DFT results

Within DFT (PBEsol), PtSi [Pmmn] is found to have a volume of 14.3 Å³ per atom. In the lab, PtSi (Pnma) shows a volume of 14.95 Å³/atom (diffraction).